{"formula": "åkermanite-type Sr2CoSi2O7", "lab value": "ordered moment = 2.94 μB (single crystal, for Co, 2.3 K, single-crystal neutron diffraction)", "xc": "PBE+U", "maximum local spin moment [μ_B]": 2.710}
{"formula": "BaNi2As2O8", "sg": "No. 148", "lab value": "ordered moment = 2 μB (for Ni, 4.2 K, neutron diffraction)", "xc": "r2SCAN", "maximum local spin moment [μ_B]": 1.690}